Na3NpO4 (Fmmm): calculated and measured properties

Volume. In the lab it is 13.41 Å³/atom (298 K, diffraction). Calculations give 13.52 Å³/atom with SevenNet-l3i5 (machine-learned potential), 13.12 Å³/atom with PBEsol, 13.23 Å³/atom with r2SCAN+U, 13.67 Å³/atom with PBE and 13.2 Å³/atom with r2SCAN.